When MgCuO2 in I4mm, no. 107 (at the lattice parameters of MgSnO2) is calculated with rev-vdW-DF2, the mean distance to the nearest neighbour is 1.934 Å and the mean distance from the Cu site to its 4 nearest neighbours is 1.934 Å.

We ran HSE06 on Ni3S2 in Cmcm and found that its calculated band gap is 0.00 eV. Experimentally, Ni3S2 (R32) has a band gap of 0 eV (a metal, no gap).

We ran rMS-RPBEl on Pt2Al3 in P-3m1, no. 164 (uniaxial strain ε = -2.4% along [0001]) and found that its density of states within about 0.2 eV of the Fermi level is 0.183 states/eV per atom and its uniaxial stress, positive in tension is -7.193 GPa.

We ran MACE-MPA-0 (machine-learned potential) on PtCoAl in C2/m, no. 12 and found that its energy of formation is -0.58 eV per atom.

We ran r2SCAN on SrO2 in I4/mmm (+1% uniaxial strain along [100]) and found that its energy relative to the unstrained cell is 0.649 meV/atom and its uniaxial stress, positive in tension is 1.470 GPa.

When ordered W1.5Mo0.5Si in Fmm2, no. 42 is calculated with TM (remark: doubtful: it includes the strain energy of another functional's geometry), the energy of formation is -0.30 eV per atom.

When Ba2SrMoO6 in Fm-3m, no. 225 is calculated with MS-PBEl, the calculated smallest direct gap is 2.406 eV.

We ran revTPSS on PdCu2Al3 in P4/mmm, no. 123 (under biaxial strain of +1.6% in the (001) plane) and found that its calculated band gap is 0.00 eV.

When Mn3STe2 in Imm2, no. 44 is calculated with HSE06 (remark: not the ground state), the largest spin moment on one atom is 4.557 μB.

We ran LDA on MgInSnSb in P4mm, no. 99 (uniaxial strain ε = -0.75% along [001]) and found that its calculated band gap is 0.00 eV.

When HfScIr2 in Fm-3m, no. 225 is calculated with PBEsol (remark: doubtful: the cell is unstable against strain in DFT), the elastic constant C11 is 148.9 GPa, the elastic constant C12 is 225.3 GPa and the elastic constant C44 is 84.49 GPa.

We ran PBEsol on Sc3Co2Zn in P4/mmm, no. 123 (remark: not the ground state; doubtful) and found that its calculated band gap is 0.00 eV.

When V5Se2 in I4/mmm is calculated with r²SCAN+D3(BJ), the energy of formation is -0.44 eV per atom.

When wolframite-type magnesium tungstate (uniaxial strain ε = -1% along [010]) is calculated with TM, the energy relative to the unstrained cell is 0.664 meV/atom and the uniaxial stress, positive in tension is -1.728 GPa.

When MgCd5S4Te2 in P3m1 is calculated with r2SCAN, the lattice constant a is 4.310 Å, the lattice constant c is 21.00 Å, the density is 4.768 g/cm³ and the mean distance to the nearest neighbour is 2.587 Å.

We ran r2SCAN on Au3InBi in P3m1, no. 156 (under biaxial strain of +1% in the (0001) plane) (remark: doubtful) and found that its energy relative to the unstrained cell is 1.433 meV/atom.

When ordered Si0.5Ge0.5O2 in Cmmm, no. 65 is calculated with PBEsol (remark: without LO-TO splitting), the top optical phonon is 872 cm⁻¹.

We ran PET-OMat-S (machine-learned potential) on Sr2NiReO6 in Fm-3m, no. 225 and found that its shear modulus (Hill average) is 58.80 GPa, its Young's modulus (Hill average) is 154.4 GPa, its elastic constant C11 is 204.7 GPa, its elastic constant C12 is 103.7 GPa, its elastic constant C44 is 65.09 GPa and its Poisson's ratio (Hill average) is 0.313.

We ran SOGGA on Mn2FePtNi2 in P3m1 and found that its energy of formation is 0.03 eV per atom.

We ran r2SCAN on Pt4NiGa in Cmmm, no. 65 (spins antiparallel between neighbouring (110) planes) and found that its density of states within about 0.4 eV of the Fermi level is 0.675 states/eV per atom and its largest spin moment on one atom is 0.785 μB.

We ran optB88-vdW on Ta6W in R-3, no. 148 and found that its density of states within about 0.2 eV of the Fermi level is 1.141 states/eV per atom.

We ran PET-MAD-S 1.6 (machine-learned potential) on ordered Sn0.5Si0.5O2 in Cc, no. 9 (+4.5% [001]/[010] shear strain) and found that its energy relative to the unstrained cell is 2.230 meV/atom and its shear stress is 0.786 GPa.

When EuMn4B4 in P42/n, no. 86 is calculated with PBE+U, the largest spin moment on one atom is 6.600 μB.

We ran SevenNet-0 (machine-learned potential) on Fe2Mo in P63/mmc, no. 194 and found that its volume is 12.1 Å³ per atom.